Simulation summary

crystal  space group  system  functional  remark  result  experiment
L12 CoPt3  -  -  r²SCAN  -  largest atomic spin magnetic moment 2.290 Bohr magnetons  ordered moment 1.64 μB (for Co, polarized neutron diffraction)
Ti2W2N3  I4/mmm  neutral Ti vacancy, 35-atom cell, from the pure elements  GGA-PBEsol  -  defect formation energy 3.05 eV  -
wurtzite ZnS  -  Bi_Zn, 1 in 18  HSE  -  computed widest band gap in the vicinity of the Fermi level 2.157 eV; computed energy gap between occupied and unoccupied states 0.000 eV; net μ_spin per cell 1 Bohr magnetons; largest atomic spin magnetic moment 0.264 Bohr magnetons  undoped ZnS (2H, P63mc): band gap 3.91 eV (2 K, gap at Gamma)
Ag3Te(0001)  P6_3/mmc  7.1 Å film  mBEEF  -  density of states within about 0.2 eV of the Fermi energy 0.280 states/eV per atom  -
TaVO5  P4/nmm  Ge_V, 1 in 4  GGA-PBEsol  -  ΔE_sub 4.37 eV  -
perovskite LaZrNO2  -  N_i^{×}, 40-atom cell  DD-PBE0  -  computed widest band gap in the vicinity of the Fermi level 2.047 eV; computed energy gap between occupied and unoccupied states 2.047 eV; net μ_spin per cell 1 Bohr magnetons; largest atomic spin magnetic moment 0.222 Bohr magnetons  undoped LaZrNO2 (Pnma): band gap 2.8 eV
ordered In0.125Ga0.5Al0.375N  Pm  Ga_In^{×}, 64-atom cell, from the pure elements  HSE  -  defect formation energy -1.83 eV  -
CaScS2  R-3m  N_i^{×}, 28-atom cell  r²SCAN  -  maximum host-atom displacement Δr_max 0.365 Å  -
Sr5As3H  P6_3/mcm  P_As, 1 in 12  GGA-PBEsol  -  ΔE_sub 0.15 eV  -
Pt2Al  Fm-3m  Cu_Pt, 1 in 16  r²SCAN  -  ΔE_sub 1.15 eV  -
D019 Ni3Al  -  Al_Ni^{×}, 24-atom cell, Ni-rich  DFT-LDA  doubtful: it includes the strain energy of another functional's geometry  defect formation energy 0.68 eV  -
MgZrRhZn  F-43m  Sn_Mg, 1 in 8  HSE  -  density of states within about 0.4 eV of the Fermi energy 0.473 states/eV per atom  -
ordered In0.25Al0.75P(010)  Cm  9.8 Å film  HISS  -  computed Eg 2.74 eV  -
Nb2MoCu  P4/mmm  Mo_Nb^{×}, 32-atom cell, from the pure elements  WC  doubtful: it includes the strain energy of another functional's geometry  defect formation energy 0.44 eV  -
SrHgO2  R-3m  In substituting for Hg, 1 in 7  WC  doubtful: it includes the strain energy of another functional's geometry  ΔE_sub 0.04 eV  -
Au2Ag7Ga2  C2/m  (010) surface, 8.0 Å film  HSE  -  computed Eg 0.00 eV  -
fluorite-type AuIn2  -  Ni_In, 1 in 16  HSE12s  -  density of states within about 0.4 eV of the Fermi energy 0.340 states/eV per atom  -
GdCuOSe(100)  P4/nmm  7.8 Å film  HSE  -  ionisation energy 4.16 eV  -
ordered Si0.5Sn0.5(001)  Fmmm  16.4 Å film, hydrogen-capped  HSE12s  doubtful: this k-mesh is coarse for a metal  electron affinity 4.00 eV  -
NaSnF2Cl  P2_1/m  -  GGA-PBEsol  -  θD from elastic constants 195.8 K  -
Sn2Pt2SSe7  P1  neutral S-on-Sn antisite, 36-atom cell, from the pure elements  r2SCAN+rVV10  -  defect formation energy 2.61 eV  -
Sr2ZnSb2  Ibam  Sn substituting for Sb, 1 in 12  r²SCAN  -  ΔE_sub 1.51 eV  -
Nb2N3  Pnma  -  r²SCAN  -  density of states within about 0.4 eV of the Fermi energy 0.267 states/eV per atom  -
Li2SnS3  C2/c  neutral S interstitial, 24-atom cell, from the pure elements  HSE  doubtful: it includes the strain energy of another functional's geometry  defect formation energy 1.19 eV  -